First-principles data

PET-OMAD-S (machine-learned potential) predicts that Ca3AsSb [Pmm2] (ε_biax = +1% in the (001) plane) has a V/N of 35.6 Å^3/atom.
DFT-PBEsol gives Ni2CoIrSi4 [Pm] (ε_biax = -3% in the (001) plane) a V/N of 12.0 Å^3/atom.
DFT-PBEsol gives InCu2ScO4 [P-3m1] (ε_biax = +2% in the (0001) plane) a V/N of 13.4 Å^3/atom.
PET-OMat-S (machine-learned potential) gives NiRhRu2 [P2/m] (under 5 GPa) a V/N of 13.0 Å^3/atom.
DFT-r2SCAN gives HfTaMo2 [P4/mmm] a V/N of 17.4 Å^3/atom.
DFT (LDA) gives Si-II a V/N of 14.9 Å^3/atom. Measurements on Si (Fd-3m) find a volume of 20.02 Å³/atom (diffraction).
DFT-r2SCAN gives SnAl2BaO6 [P4/mmm] a V/N of 10.7 Å^3/atom.
SevenNet-0 (machine-learned potential) gives AlRuLa2O6 [I4/m] (ε_biax = -0.5% in the (001) plane) a V/N of 11.9 Å^3/atom.